{"compound": "niggliite (SnPt)", "system": "ε_biax = +2.25% in the (11-20) plane", "observed": "unstrained SnPt (P63/mmc): volume = 19.78 Å³/atom (diffraction)", "method": "r²SCAN", "average volume per atom [Å³/atom]": 20.7}
{"compound": "LaAu2AlO4", "space_group": "C2/m", "method": "RPA@r²SCAN", "formation energy [eV atom⁻¹]": -2.00}
{"compound": "BaSiP₂O₈", "space_group": "C2/m, no. 12", "system": "ε_biax = -2.4% in the (001) plane", "method": "MACE-MPA-0 (machine-learned potential)", "average volume per atom [Å³/atom]": 12.6}
{"compound": "GaKBr₆", "space_group": "P1, no. 1", "system": "uniaxially strained by -1% along [001]", "method": "LDA", "calculated band gap [eV]": 2.03}
{"compound": "Fe₂Rb₆O₅", "space_group": "Cm, no. 8", "method": "r²SCAN", "formation energy [eV atom⁻¹]": -1.44}
{"compound": "Al₃NiRu₂", "space_group": "P4/mmm, no. 123", "system": "uniaxially strained by +1.6% along [001]", "method": "MS-B86bl", "DOS within ~0.2 eV of EF [states/eV per atom]": 0.530, "E_strain [meV atom⁻¹]": 2.135, "uniaxial stress (tension positive) [GPa]": 3.908}
{"compound": "VS₂ (vanadium disulfide)", "space_group": "R-3m, no. 166", "method": "HSE06", "remark": "not the ground state; doubtful", "DOS within ~0.2 eV of EF [states/eV per atom]": 0.591, "mean Fermi velocity ⟨vF⟩ [10⁵ m/s]": 3.908}
{"compound": "Ga6P2NSb3", "space_group": "P3m1", "method": "HSE06", "DOS within ~0.4 eV of EF [states/eV per atom]": 0.091}
{"compound": "BeHg3S4", "space_group": "P-43m", "method": "MACE-MPA-0 (machine-learned potential)", "longitudinal sound velocity vl (polycrystalline) [km/s]": 3.607, "polycrystalline transverse sound velocity [km/s]": 1.828, "Debye temperature (elastic) [K]": 214.2}
{"compound": "GaLuCl₆", "space_group": "C2, no. 5", "system": "using the InGaCl₆ cell parameters", "method": "HSE06+D3", "mean nearest-neighbour (NN) spacing [Å]": 2.396, "mean distance d_avg of the 6 nearest atoms from the Lu site [Å]": 2.580}
{"compound": "WV₃CN₂", "space_group": "Imm2, no. 44", "method": "PET-OMAD-S (machine-learned potential)", "remark": "without LO-TO splitting", "top zone-centre optical mode [cm^-1]": 729}
{"compound": "trippkeite copper(II) metaarsenite", "observed": "net moment = 0.15 μB/atom (at 1.85 K, by SQUID magnetometry, on randomly oriented crystals)", "method": "PBE0", "total magnetic moment per atom [μB per atom]": 0.14}
{"compound": "VZrTiTe₆", "space_group": "Cm, no. 8", "system": "ε_biax = +1.6% in the (001) plane", "method": "LDA", "total magnetic moment per atom [μB per atom]": 0.16}
{"compound": "VZrHfTe₆", "space_group": "Cm, no. 8", "system": "AFM stacking of FM (001) layers", "method": "HSE06+D3(BJ)", "total magnetic moment per atom [μB per atom]": 0.00}
{"compound": "AlCr₄Mo", "space_group": "F-43m, no. 216", "system": "uniaxial ε_[110] = +1.5%, ε⊥ = 0", "method": "SCAN", "DOS within ~0.2 eV of EF [states/eV per atom]": 0.549}
{"compound": "ZnHgSe₂", "space_group": "Pmc2₁, no. 26", "method": "HSE06", "CBM effective mass [mₑ]": 0.07}
{"compound": "CuSiNS", "space_group": "R3m, no. 160", "method": "RPA@r²SCAN", "formation energy [eV atom⁻¹]": 0.50}
{"compound": "YMg₄Eu₃", "space_group": "P4/mmm, no. 123", "method": "SevenNet-l3i5 (machine-learned potential)", "formation energy [eV atom⁻¹]": -0.08}
{"compound": "Ir₂BaBAs", "space_group": "I4mm, no. 107", "system": "under +1.8% shear between [110] and [001]", "method": "MS-B86bl", "calculated band gap [eV]": 0.00}
{"compound": "FeSnH", "space_group": "Pmma, no. 51", "method": "rVV10", "total magnetic moment per atom [μB per atom]": 0.35}
{"compound": "Ag₃Pt₃La₂", "space_group": "Amm2, no. 38", "system": "ε_biax = +3.6% in the (001) plane", "method": "PBEsol", "average volume per atom [Å³/atom]": 20.5}
{"compound": "Al₃Ru₅", "space_group": "Cmmm, no. 65", "system": "using the Ni₅Al₃ cell parameters", "method": "r²SCAN", "calculated band gap [eV]": 0.00}
{"compound": "SrHOCl", "space_group": "P3m1, no. 156", "method": "optB88-vdW", "energy relative to the C2/m phase [meV atom⁻¹]": 17.75}
{"compound": "AgCo₂Ta₂", "space_group": "P4/mbm, no. 127", "method": "PET-OMat-S (machine-learned potential)", "average volume per atom [Å³/atom]": 14.9}